Simulation summary

hexagonal MnNiP (P-62m, hexagonal) ((11-20) plane strained biaxially by +1.6%) was studied in PET-OMat-S (machine-learned potential), where its volume equals 11.5 A^3/atom.
Within r2SCAN meta-GGA, C15 ScAl2 (Fd-3m) is found to have a volume of 18.0 A^3/atom.
Within DFT (PBE), Ta5Ge3 (I4/mcm) (-0.75% biaxial strain in the (001) plane) is found to have a volume of 16.7 A^3/atom.
rhombohedral C4NbZr3 (R-3m, rhombohedral) ((0001) plane strained biaxially by +2%) was studied in PET-OMat-S (machine-learned potential), where its volume equals 12.9 A^3/atom.
Si3CSn2 (P3m1) (at 8 GPa) was studied in MACE-MPA-0 (machine-learned potential), where its volume equals 17.2 A^3/atom.
Within PET-OMat-S+D3(BJ) (machine-learned potential), rhombohedral Cd2SeTe (R3m, rhombohedral) ((0001) plane strained biaxially by -1.5%) is found to have a volume of 31.1 A^3/atom.
K2NiF4-type Ba2O4Sn was studied in vdW-DF-C09, where its volume equals 16.6 A^3/atom. Measurements on it find a volume of 16.17 Å³/atom (diffraction).
monoclinic C4GeSi3 (Cm, monoclinic) ((001) plane strained biaxially by +2%) was studied in GFN1-xTB (tight binding), where its volume equals 12.1 A^3/atom.
tetragonal AlLa2MnO6 (P4/mmm, tetragonal) was studied in PET-OMat-S (machine-learned potential), where its volume equals 11.6 A^3/atom.
Within PET-OMat-S (machine-learned potential), NbRuN2 (P-6) (at 1.5 GPa) is found to have a volume of 11.2 A^3/atom.
hexagonal AlTi3 (P63/mmc, hexagonal) (uniaxially strained by +1% along [0001]) was studied in r2SCAN meta-GGA, where its volume equals 16.6 A^3/atom. Experimentally, unstrained AlTi3 (P63/mmc) has a volume of 16.72 Å³/atom (300 K, diffraction).
Within r2SCAN meta-GGA, PtLi4 (Im-3m) is found to have a volume of 19.2 A^3/atom.